1. GaAsCl (P-3m1): r2SCAN+rVV10 formation energy -0.75 eV/atom
2. KLaSnSe3 (Pnma): HSE06 formation energy -1.49 eV/atom
3. zinc-blende MnSe (F-43m): HSE06 volume 25.8 Å³/atom [experiment: volume 24.64 Å³/atom (diffraction)]
4. SnSiP (P$\bar{3}$m1, No. 164): vdW-DF-cx volume 21.9 Å³/atom
5. KC$_{8}$ (R3m, No. 160): r2SCAN+rVV10 volume 12.6 Å³/atom
6. Th2NiC2 (I4/mmm): GGA-PBEsol ratio of the highest to the lowest resistivity by direction 1.51, phonon-limited resistivity at 300 K along the best direction 21.29 μΩ cm, resistivity at 300 K of a square wire 8 nm wide 45.8 μΩ cm, Drude lifetime of the electrons at 300 K 25.5 fs, plasma energy in PBEsol 2.64 eV, phonon-limited resistivity at 77 K by Ziman's formula 2.78 μΩ cm
7. YBi$_{2}$O$_{3}$Cl$_{3}$ (C2/m, No. 12): r²SCAN electronic permittivity 4.80
8. MgZnGa (Pnma): r²SCAN magnetic moment 0.00 μB/atom
9. ordoñezite (ZnSb$_{2}$O$_{6}$): HSE06 calculated least direct gap 2.85 eV, density 6.62 g/cm³, energy above competing phases -117 meV/atom [experiment: band gap 3.35 eV (powder, UV-vis diffuse reflectance), density 6.75 g/cm³ (tetragonal, C4 type)]
10. Hf$_{2}$NiSi (Amm2, No. 38): r2SCAN with spin-orbit coupling mean spin splitting at the Fermi level in r2SCAN 53 meV
11. BaRhIrP$_{2}$ (P3$_{1}$21, No. 152): r²SCAN magnetic moment 0.00 μB/atom
12. BaBeS$_{2}$ (I$\bar{4}$2d, No. 122): r²SCAN volume 22.0 Å³/atom
13. Li$_{2}$CdAl (F$\bar{4}$3m, No. 216): GGA-PBEsol volume 16.5 Å³/atom
14. Cu$_{2}$ZrCl$_{6}$ (R$\bar{3}$, No. 148): r2SCAN+D4 formation energy -1.46 eV/atom
15. MoTe$_{2}$ (P6$_{3}$/mmc, No. 194): HSE06+D3 static dielectric constant 17.9 [experiment: static permittivity 22.3 (2H, in the basal plane, infrared reflectivity)]
16. K$_{2}$S$_{2}$O$_{7}$ (C2/c, No. 15): HSE06 calculated band gap 7.50 eV
17. Pr$_{2}$O$_{2}$Te (I4/mmm, No. 139): r²SCAN density 6.68 g/cm³, energy above competing phases -183 meV/atom
18. Nd2CuO4-type La$_{2}$PdO$_{4}$: r²SCAN magnetic moment 0.00 μB/atom
19. NaCaP (P4/nmm, No. 129): r²SCAN volume 22.9 Å³/atom
20. α-TeO2 (P41212): r2SCAN+rVV10 magnetic moment 0.00 μB/atom
21. AlB2C (R-3m): time-dependent LDA main peak of electron energy loss by TDDFT 23.0 eV
22. Bi2InPSe3 (P3m1): r2SCAN with spin-orbit coupling valley splitting of the valence edge in r2SCAN 0.000 meV
23. HfSeS (R3m, No. 160): HSE06+D3 volume 23.1 Å³/atom
24. LiIrO$_{3}$ (R3c, No. 161), wavelength: 633, thickness: 200: GGA-PBEsol redness a* -6, yellowness b* -26, chroma C* 26, share of sunlight that a flat surface absorbs 49 %, transmittance of daylight through a film 200 nm thick 10 %, width of the hyperbolic range of photon energy 0.00 eV
25. Cs$_{2}$KCoH$_{6}$ (Fm$\bar{3}$m, No. 225): r²SCAN formation energy -0.27 eV/atom
26. PdCu$_{4}$Al$_{2}$ (R$\bar{3}$m, No. 166), wavelength: 800, thickness: 10: PBEsol, for the best-conducting or the mean polarisation (remark: above a zero of ε1 at 2.45 eV that is too damped to count) energy of the lowest plasmon for the best-conducting or the mean polarisation 15.53 eV
27. Na$_{3}$Au (P6$_{3}$/mcm, No. 193): r²SCAN width of the hyperbolic range of photon energy 0.00 eV, chroma C* 2, lightness L* 91, redness a* 0.00, yellowness b* 2, least plasma energy over polarisations 4.45 eV
28. LiInSb (F$\bar{4}$3m, No. 216): r²SCAN width of the hyperbolic range of photon energy 0.00 eV, chroma C* 11, lightness L* 74, redness a* 1, yellowness b* -11, least plasma energy over polarisations 3.83 eV
29. LaAu$_{3}$ (Fm$\bar{3}$m, No. 225): r²SCAN formation energy -0.70 eV/atom
30. CaMg4Tl2Ge (P4/mmm): r²SCAN magnetic moment 0.00 μB/atom
31. Li$_{2}$FeCrO$_{4}$ (R$\bar{3}$m, No. 166): r2SCAN+U volume 8.9 Å³/atom
32. ScCu$_{2}$Si$_{2}$ (I4/mmm, No. 139): GGA-PBEsol phonon-limited resistivity at 300 K along the best direction 9.44 μΩ cm, ratio of the highest to the lowest resistivity by direction 1.12, phonon-limited resistivity at 77 K by Ziman's formula 1.11 μΩ cm, rise of the phonon-limited resistivity with temperature at 300 K 0.39 % per K, Drude lifetime of the electrons at 300 K 25.1 fs, plasma energy in PBEsol 4.46 eV